We ran AM05 on Au2Zn4GeSi (space group P-6m2) (remark: doubtful) and found that its density of states within about 0.2 eV of the Fermi level is 0.430 states/eV per atom. We ran PBEsol on EuOF (space group R-3m) and found that its lattice constant a is 3.869 Å, its lattice constant c is 19.18 Å, its density is 7.490 g/cm³ and its mean distance to the nearest neighbour is 2.342 Å. Experimentally, it has a = 3.884, c = 19.34 Å (rhombohedral, hexagonal axes). Experimentally, EuOF (phase not stated) has a density of 7.37 g/cm³. When ZrV4W (space group #216) is calculated with PBEsol, the Drude plasma energy (mean over directions) is 2.937 eV, the resistivity times mean free path, ρλ (mean over directions) is 10.09 10⁻¹⁶ Ω m², the Poisson's ratio (Hill average) is 0.430, the longitudinal speed of sound in a polycrystal is 5.152 km/s, the transverse speed of sound in a polycrystal is 1.806 km/s and the elastic Debye temperature is 248.7 K. We ran PET-OMAD-S+D3(BJ) (machine-learned potential) on In3GaSb4Se4 (space group Cm) and found that its bulk modulus is 26 GPa. We ran PBEsol on PtNiB2 (space group #31) (on the lattice of CoNiB2) and found that its density of states within about 0.2 eV of the Fermi level is 0.338 states/eV per atom. We ran PET-OMAD-S+D3(BJ) (machine-learned potential) on MgCd3Te4 (space group #160) and found that its formation energy is -0.39 eV/atom. We ran PBEsol on RbAgS (space group P-6m2) (remark: doubtful: the gap is so narrow that the bands may be inverted) and found that its electron effective mass is 0.07 m_e. We ran r2SCAN+rVV10 on InNiSb (space group F-43m) and found that its formation energy is -0.19 eV/atom. When MgRh2NiC (space group #123) (-2.4% biaxial strain in the (110) plane, other dimensions held) is calculated with OFR2, the density of states within about 0.2 eV of the Fermi level is 0.257 states/eV per atom, the energy relative to the unstrained cell is 22.73 meV/atom and the mean in-plane stress, positive in tension is -12.86 GPa. When Mg2Zr2Ag (space group #139) is calculated with PBEsol, the elastic constant C33 is 110.0 GPa, the elastic constant C44 is 54.26 GPa, the Poisson's ratio (Hill average) is 0.291, the longitudinal speed of sound in a polycrystal is 4.632 km/s, the transverse speed of sound in a polycrystal is 2.513 km/s and the elastic Debye temperature is 305.2 K. When Fr2KScI6 (space group #225) is calculated with PET-MAD-S 1.6 (machine-learned potential), the volume is 48.3 Å³/atom. We ran r2SCAN on TaCrC (space group #156) (+0.75% biaxial strain in the (11-20) plane) and found that its lowest optical phonon at the zone centre (negative if imaginary) is 184.0 cm⁻¹. When ZnAlAsSe (space group R3m) is calculated with SevenNet-0+D3(BJ) (machine-learned potential), the formation energy is -0.55 eV/atom. We ran v2-sregTM on L21 TaCo2Ga (-3.6% biaxial strain in the (001) plane) and found that its magnetic moment is 0.50 μB/atom. We ran MACE-MPA-0 (machine-learned potential) on Fe9SnSi2 (space group Immm) and found that its formation energy is -0.16 eV/atom. When MgHg2Zn3Se6 (space group P3m1) is calculated with r2SCANh, the computed smallest direct gap is 1.206 eV. When AlInS2Se (space group Cc) is calculated with PBEsol, the bulk modulus is 22 GPa. We ran r2SCAN+rVV10 on Cu3Al (space group #71) (on the lattice of Au3Al) and found that its density of states within about 0.2 eV of the Fermi level is 0.334 states/eV per atom and its mean Fermi velocity is 9.029 10⁵ m/s. We ran r2SCAN on B20 NiSi (space group #198) (+1.2% uniaxial strain along [111]) (remark: without LO-TO splitting) and found that its highest zone-center phonon is 387 cm-1. When NiSi (Pnma) is measured, the highest zone-centre phonon is 398 cm⁻¹ (film, Raman scattering at room temperature). We ran PBEsol on Co2CuAl (space group #225) and found that its formation energy is -0.15 eV/atom. We ran GFN1-xTB (tight binding) on W3MoS2Se6 (space group #156) (+1.5% biaxial strain in the (0001) plane) (remark: doubtful: it relaxed to a cell whose proportions differ from the given one's by over 8%; without LO-TO splitting) and found that its highest zone-center phonon is 425 cm-1. We ran r2SCAN-L on V2Sn (space group #139) (at 3 GPa) and found that its volume is 15.5 Å³/atom. When CoZrF6 (space group R-3) is calculated with HSE06, the formation energy is -3.44 eV/atom. When PtPdNi2Si2 (space group #99) (-1.6% uniaxial strain along [001]) is calculated with PBEsol, the resistivity at 300 K is 10.6 μΩ cm.